First-principles data

r²SCAN+rVV10 predicts that Ti₂N₂BrF [P2₁/m, No. 11] has an average volume per atom of 15.6 Å3/atom.
r²SCAN+U gives inverse spinel NiMn₂O₄ [Imma, No. 74] an average volume per atom of 10.9 Å3/atom. In the lab, NiMn2O4 (Fd-3m) shows a volume of 10.77 Å³/atom (diffraction).
r²SCAN+D4 gives (C₄H₇N)₂(Br₂) [P-1, No. 2] an average volume per atom of 11.2 Å3/atom. In experiments on it, the volume is 10.23 Å³/atom (293 K, diffraction).
r²SCAN gives La₂GaGe₂ [Cmcm, No. 63] a net spin moment of 0.11 μ_B/atom.
r²SCAN predicts that LiZnSbO4 [Imma] has a theoretical band gap of 2.21 eV.
G0W0 with the Bethe-Salpeter equation (from r²SCAN) predicts that NaBaAlH₆ [F-43m, No. 216] has a G0W0-BSE energy of the first direct exciton of 5.19 eV and a theoretical excitonic binding energy entering the optical bandgap of 0.53 eV.
r²SCAN+D4 predicts that (PCl₄)(ClO₄) [I-4, No. 82] has a net spin moment of 0.00 μ_B/atom.
HSEsol gives Tl₂Cd₃Se₄ [C222, No. 21] an average volume per atom of 28.0 Å3/atom.
r²SCAN+rVV10 gives Cs₆PtSeI₂ [P4mm, No. 99] (remark: the crystal is unstable) a ΔE for release of solid I of 3.33 eV per I atom.
r²SCAN predicts that Ba₂Fe₂O₅ [Pbam, No. 55] has a site magnetic moment (max.) of 3.56 μ_B, a magnetic polarization J of 0.00 T and a ferromagnetic stabilization energy relative to the lowest competing magnetic order of -351 meV per magnetic atom. Experiment gives BaFeO2.5 (monoclinic vacancy-ordered perovskite, P21/c) an ordered moment of 3.8 μB (for Fe, 300 K, neutron powder diffraction).
r²SCAN gives K3Cu8Se6 [C2/m] a net spin moment of 0.00 μ_B/atom.
PBEsol with spin-orbit coupling gives PbTcO₃ [Imma, No. 74] a weak ferromagnetic component of the moment per magnetic ion of 0.033 μ_B and a canting angle of 1.33 degrees.